According to DFT-PBE, InGa2Al2As5 in Cm has a volume of 24.7 Å³/atom. At the DFT-PBE level, ordered Si₀.₅Ge₀.₅O₂ in #65 shows a volume of 8.9 Å³/atom. At the DFT (LDA) level, Sc4InN5 in R-3m shows a volume of 11.2 Å³/atom. According to AM05, CuRu in #166 has a volume of 12.5 Å³/atom. According to PET-OMat-S (machine-learned potential), PbBi₃K₂ in #166 has a volume of 36.9 Å³/atom. According to DFT-PBEsol, AlB2-type Al₂Th has a volume of 22.8 Å³/atom. In the lab, it shows a volume of 23.13 Å³/atom (diffraction). According to DFT-PBE, SnSi₅ in #156 has a volume of 22.8 Å³/atom. According to MACE-MPA-0 (machine-learned potential), AgMg₃ in #71 has a volume of 20.4 Å³/atom. At the optB88-vdW level, 1T-HfS2 in P-3m1 shows a volume of 21.8 Å³/atom. At the MACE-MPA-0 (machine-learned potential) level, 3C-Ag shows a volume of 18.0 Å³/atom. Experiment gives it a volume of 17.06 Å³/atom (diffraction). At the SevenNet-0 (machine-learned potential) level, Tl₂Au in #140 shows a volume of 26.8 Å³/atom. In the lab, it shows a volume of 24.60 Å³/atom (diffraction). According to PET-OMat-S (machine-learned potential), MnLiAsO₄ in #82 has a volume of 14.2 Å³/atom. At the PET-OMAD-S (machine-learned potential) level, Zn₂Cd₃S₃Se₂ in #160 shows a volume of 23.8 Å³/atom. At the r2SCAN+D3(BJ)-ATM+SOC level, SnHgCa₂ in #139 shows a volume of 27.2 Å³/atom. According to DFT (LDA), Ti₂FeS₄ in #12 has a volume of 14.3 Å³/atom. At the AM05 level, SnSiGe2 in P-4m2 shows a volume of 24.9 Å³/atom. At the DFT-PBEsol level, MgGePAs in #160 shows a volume of 23.7 Å³/atom. According to DFT-PBEsol, Y2O3 in Pccn has a volume of 14.4 Å³/atom. Measurements on Y2O3 (Ia-3) find a volume of 14.81 Å³/atom (diffraction). According to PW91, YAl2InN4 in Cmmm has a volume of 11.7 Å³/atom. According to DFT-PBE, AlScO₃ in #161 has a volume of 10.1 Å³/atom. Measurements on AlScO3 (Pnma) find a volume of 9.30 Å³/atom (293 K, diffraction). At the DFT-PBEsol level, Zn₅MgO₆ in #157 shows a volume of 11.8 Å³/atom. According to PBEsol+D3(BJ), GaIn₂AlP₄ in #111 has a volume of 22.2 Å³/atom. According to DFT-PBEsol, Pt₃PdTi₄Si₄ in #215 has a volume of 16.6 Å³/atom. At the PBE+D3(BJ) level, CdCl₂ in #166 shows a volume of 25.0 Å³/atom. In the lab, it shows a volume of 24.94 Å³/atom (diffraction). According to AM05, ZnAu in #166 has a volume of 15.3 Å³/atom. When ZnAu (Pm-3m) is measured, the volume is 16.23 Å³/atom (diffraction). According to PET-OMat-S (machine-learned potential), Sn3SiGeC3 in P3m1 has a volume of 17.7 Å³/atom. According to SevenNet-l3i5 (machine-learned potential), MnCdTe₂ in #149 (remark: not the ground state) has a volume of 26.7 Å³/atom. According to DFT-PBE, CuAgLi₄Sb₂ in #160 has a volume of 17.2 Å³/atom. According to DFT (r2SCAN), Ag₃Ca₃As₂P in #174 has a volume of 20.9 Å³/atom. At the DFT-PBE level, In6AlGaAs4Sb4 in Pm shows a volume of 31.2 Å³/atom. At the PET-OMat-S (machine-learned potential) level, CoFeCrScO₆ in #146 shows a volume of 10.3 Å³/atom. According to PET-MAD-S 1.6 (machine-learned potential), ordered Si₁.₅Ge₁.₅N₄ in #166 has a volume of 9.0 Å³/atom.